ordered Al0.75Ga0.25As (#215), neutral point defect Ga_i, 32-atom cell, μ_i = μ_i(pure element) by SevenNet-l3i5 (machine-learned potential) -> defect formation energy 2.02 eV
Ca3MnO4 (calcium manganese oxide) (#12), (010) slab, 6.6 Å slab by DFT (PBEsol) -> surface energy 1.26 J/m²
AsB3Sb2(100) slab (#44), 7.2 Å slab by DFT (r2SCAN) -> surface energy 1.29 J/m²
ZrMo3Te8 (Pm) by rVV10 -> lattice constant a 6.648 Å, lattice constant b 3.584 Å, lattice constant c 13.74 Å, density 7.113 g/cm³, mean distance to the nearest neighbour 2.803 Å, β of the conventional cell 93.65 °
Ge3N4 (I-43d) by PBE0@PBE -> calculated band gap 4.07 eV
bismuth tellurium chloride (BiTeCl) (#186), free-standing 2D crystal, 3L by PBE+D3(BJ) -> cleavage energy 0.39 J/m²
CdHgZnTe3 (cadmium mercury zinc telluride) (#44), (100) slab, 9.0 Å slab by HSE06@PBE -> calculated band gap 1.77 eV
Al2GaIn3Se3Te3, free-standing 2D crystal by hybrid DFT (HSE06) (remark: doubtful) -> electron affinity 3.96 eV
Ta2NbN3 (tantalum niobium nitride) (#174), neutral point defect V_Nb, periodic cell with 36 atoms by DFT (PBEsol) -> density of states within about 0.4 eV of the Fermi level 0.199 states/eV per atom
TiO2 (Pnma), (010) surface, 3.8 Å film by Buckingham (force field) (remark: doubtful) -> surface energy 0.83 J/m² [measured: TiO2 (rutile, P42/mnm): mean surface energy = 2.2 J/m² (anhydrous surface)]
Ni2CuZn3 (P4/mmm) by MACE-MPA-0 (machine-learned potential) -> volume 12.4 Å³ per atom
dithallium oxide (Tl2O), free-standing 2D crystal by DFT (r2SCAN) -> lattice constant a 3.523 Å, height between the outermost atoms 3.034 Å
HfZrN2 (P4/mmm), (110) surface, 4.6 Å film by DFT (PBE) -> surface energy 1.46 J/m²
ordered Sr0.5Ca0.5F2 (#123) by SevenNet-0 (machine-learned potential) -> volume 15.4 Å³ per atom
ordered ZnSe0.5Te0.5(11-20) slab (#156), 6.3 Å slab by SevenNet-0 (machine-learned potential) -> surface energy 0.20 J/m²
Nb-Mo compound NbMo2 (#69), (010) slab, 9.0 Å slab by DFT (PBEsol) -> density of states within about 0.2 eV of the Fermi level 0.792 states/eV per atom
beta-gallium monotelluride by PBE+D3(BJ) -> volume 29.9 Å³ per atom [measured: GaTe (C2/m): volume = 29.94 Å³/atom (diffraction)]
Li2TaNbO6 (lithium tantalum niobium oxide) (#146) by DFT (PBE) -> lattice constant a 5.184 Å, lattice constant c 13.95 Å
Br3C4IY4, free-standing 2D crystal by DFT (PBE) (remark: doubtful) -> work function 4.43 eV
TaP (I41md) by r2SCAN+D3(BJ) -> bulk modulus 222 GPa [measured: bulk modulus = 225 GPa (synchrotron XRD in a diamond anvil cell)]
Nb2WMoS8 (niobium tungsten molybdenum sulfide) (#25) by r2SCAN+D3(BJ) -> lattice constant a 3.259 Å, lattice constant b 12.18 Å, lattice constant c 5.650 Å
Ba3Sc2O6 (barium scandium oxide) (#139) by r2SCAN+rVV10 -> volume 16.6 Å³ per atom
AlAg (P4/mmm) by revPBE (remark: doubtful: it includes the strain energy of another functional's geometry) -> energy of mixing from Al and Ag in the Fm-3m structure -4.928 meV/atom
InGaMgO4 (indium gallium magnesium oxide) (#160), (11-20) slab, 6.7 Å slab by DFT (LDA) -> ionization potential 6.31 eV
ordered Zn0.25Cd0.75O (#215) by MACE-MPA-0 (machine-learned potential) -> elastic Debye temperature 248.8 K
Sc2O2Se (I4/mmm), neutral Se vacancy, 45-atom cell, from the pure elements by PET-OMat-S (machine-learned potential) -> defect formation energy 3.00 eV
MgSe3Te3Zn5 (#156) by PBE+D3 -> calculated widest gap near the Fermi level 0.869 eV, calculated gap between filled and empty levels 0.869 eV
AuBe5-type ZrNi5 (F-43m) by DFT (PBE) (remark: doubtful) -> density of states within about 0.4 eV of the Fermi level 1.136 states/eV per atom, spin polarisation near the Fermi level -19.54 %
epsilon-iron monosilicide(001) slab, 4.4 Å slab by optB88-vdW -> work function 4.45 eV
Pb4SSe2Te(110) slab (#99), 12.3 Å slab by DFT (r2SCAN) -> calculated band gap 0.98 eV
In-Au-Ni-Sn compound InAuNiSn (#156) by MACE-MPA-0 (machine-learned potential) -> volume 20.4 Å³ per atom
Pt3S3Se2Te (#8) by PBE+D3(BJ) -> lattice constant a 11.63 Å, lattice constant b 3.730 Å, lattice constant c 8.005 Å